Simulation summary

Task: estimate the PET-OMat-S (machine-learned potential) result for ordered NaCl₀.₈Br₀.₂ (R3̄m, No. 166) ((112̄0) in-plane biaxial strain of -1.2%).
Answer: average volume per atom 23.6 A^3/atom

Task: estimate the r2SCAN meta-GGA result for AlGaPAs (Cm).
Answer: average volume per atom 21.6 A^3/atom

Task: estimate the PET-OMAD-S (machine-learned potential) result for Hf2VC3 (C2/m) (+2% uniaxial strain along [010]).
Answer: average volume per atom 11.2 A^3/atom

Task: estimate the MACE-MPA-0 (machine-learned potential) result for AlGd₂O₆Sc (P4/mmm, No. 123).
Answer: average volume per atom 11.8 A^3/atom

Task: estimate the SevenNet-l3i5 (machine-learned potential) result for LiRh (P6̄m2, No. 187).
Answer: average volume per atom 13.6 A^3/atom

Task: estimate the SevenNet-l3i5+D3(BJ) (machine-learned potential) result for ordered Hg₀.₅Zn₀.₅Te (R3m, No. 160).
Answer: average volume per atom 31.5 A^3/atom

Q: What does CHGNet 0.3.0+D3(BJ) (machine-learned potential) give for Sb₂Te₃ (antimony telluride) (R3̄m, No. 166)?
A: The average volume per atom is 31.6 A^3/atom.
In experiments on Sb2Te3 (R-3m), the volume is 31.24 Å³/atom (diffraction).

Q: What does r2SCAN meta-GGA give for GaO₃Sc (R32, No. 155) ((0001) in-plane biaxial strain of +2.4%)?
A: The average volume per atom is 11.0 A^3/atom.

Task: estimate the DFT (PBEsol) result for ordered Sn₀.₂₅Ge₀.₂₅Si₀.₅O₂ (Imm2, No. 44) ((100) in-plane biaxial strain of +1.2%).
Answer: average volume per atom 9.6 A^3/atom

Q: What does r²SCAN+SOC give for α-cesium tin iodide (+0.8% [001] uniaxial strain)?
A: The average volume per atom is 49.0 A^3/atom.
As measured, unstrained CsSnI3 (Pnma) has a volume of 43.59 Å³/atom (300 K, diffraction).

Q: What does DFT (PBE) give for Cd₇S₆Se (R3m, No. 160) ((0001) in-plane biaxial strain of -1%)?
A: The average volume per atom is 26.3 A^3/atom.

Task: estimate the DFT (PBE) result for GdHgPb (P6₃/mmc, No. 194).
Answer: average volume per atom 27.5 A^3/atom

Q: What does DFT (PBEsol) give for O₇TeZr₄ (Pmm2, No. 25) (+2.4% [010] uniaxial strain)?
A: The average volume per atom is 14.3 A^3/atom.

Task: estimate the EAM (force field) result for Ag₃Al₃Cu₄ (P3m1, No. 156).
Answer: average volume per atom 15.1 A^3/atom

Q: What does PET-MAD-S 1.6 (machine-learned potential) give for ordered Zr₀.₅Hf₀.₅O₂ (I4̄m2, No. 119) ((001) in-plane biaxial strain of -1.5%)?
A: The average volume per atom is 14.1 A^3/atom.

Q: What does PET-OMat-S (machine-learned potential) give for Ti2AlN4 (Fd-3m) (at 9 GPa)?
A: The average volume per atom is 10.3 A^3/atom.

Task: estimate the DFT (PBEsol) result for CGe₆Si₅ (P3m1, No. 156).
Answer: average volume per atom 19.8 A^3/atom

Q: What does DFT (PBE) give for high-temperature hexagonal CsCuCl3 (P63/mmc)?
A: The average volume per atom is 28.2 A^3/atom.
Measurements on CsCuCl3 (P6122) find a volume of 26.94 Å³/atom (diffraction).

Task: estimate the DFT (PBEsol) result for Cu2In2SnSb (P-4m2) (+3% biaxial strain in the (001) plane).
Answer: average volume per atom 22.1 A^3/atom

Task: estimate the DFT (PBE) result for Sb₅Sn₃ (P4mm, No. 99).
Answer: average volume per atom 30.4 A^3/atom

Task: estimate the DFT (PBE) result for B2 RuSc.
Answer: average volume per atom 16.5 A^3/atom
In experiments on RuSc (Pm-3m), the volume is 16.43 Å³/atom (diffraction).

Q: What does PET-OMat-S (machine-learned potential) give for Ge₂Si (C2/m, No. 12) (at 4 gigapascals)?
A: The average volume per atom is 21.4 A^3/atom.

Q: What does rev-vdW-DF2 give for B₃Ga₃N₅Sb (P3m1, No. 156)?
A: The average volume per atom is 12.6 A^3/atom.

Q: What does DFT (PBE) give for YNb (R-3m)?
A: The average volume per atom is 23.4 A^3/atom.

Q: What does SevenNet-l3i5 (machine-learned potential) give for WZ indium phosphide?
A: The average volume per atom is 26.5 A^3/atom.
In experiments on InP (F-43m), the volume is 25.41 Å³/atom (diffraction).

Q: What does PET-OMat-S (machine-learned potential) give for ordered Zr₀.₂Ti₀.₈N (C2/m, No. 12)?
A: The average volume per atom is 10.2 A^3/atom.

Task: estimate the WC result for CoLi₆MnN₄ (I222, No. 23) ((001) in-plane biaxial strain of -0.75%) (remark: doubtful).
Answer: average volume per atom 8.7 A^3/atom

Task: estimate the DFT (PBE) result for ordered SnGe₁.₅Si₀.₅N₄ (C2, No. 5) ((001) in-plane biaxial strain of +3.6%).
Answer: average volume per atom 13.1 A^3/atom

Q: What does DFT-LDA give for B2 RhY (Pm3̄m, No. 221) (-2.25% [001] uniaxial strain)?
A: The average volume per atom is 18.8 A^3/atom.
As measured, unstrained RhY (Pm-3m) has a volume of 19.77 Å³/atom (diffraction).

Task: estimate the DFT (PBEsol) result for β-tin nitride (P6₃/m, No. 176).
Answer: average volume per atom 16.6 A^3/atom

Q: What does DFT (PBEsol) give for Cu₄MgO₅ (I4̄, No. 82)?
A: The average volume per atom is 11.2 A^3/atom.

Q: What does MACE-MPA-0+D3(BJ) (machine-learned potential) give for ordered Mg₀.₂₅Cd₀.₅Zn₀.₂₅Te (Cm, No. 8) (-0.5% [001] uniaxial strain)?
A: The average volume per atom is 32.9 A^3/atom.